How well do first-principles methods describe O3-NaCrO2?

### Curie-Weiss temperature
| source | value | notes |
|---|---|---|
| r²SCAN+U | -118 K | calculated |
| measured | -290 K | - |

### Formation energy
| source | value | notes |
|---|---|---|
| r²SCAN+U+rVV10 | -2.279 eV/atom | calculated |
| PBE | -1.904 eV/atom | calculated |
| r²SCAN+rVV10 | -2.332 eV/atom | calculated |
| r²SCAN+U | -2.273 eV/atom | calculated |
| HSE06 | -2.178 eV/atom | calculated |
| r²SCAN | -2.288 eV/atom | calculated |
| measured | -208.9 kcal/mol, or -2.265 eV/atom | formation enthalpy, 298 K |

### Lattice constant a
| source | value | notes |
|---|---|---|
| PBEsol | 2.989 Å | calculated |
| PBE | 3.022 Å | calculated |
| measured | 2.975 Å | - |
| measured | 2.972 Å | O3-type layered, 300 K, hexagonal setting, synchrotron powder XRD |
| measured | 2.96 Å | O3 |
| measured | 2.968 Å | α-NaFeO2 type |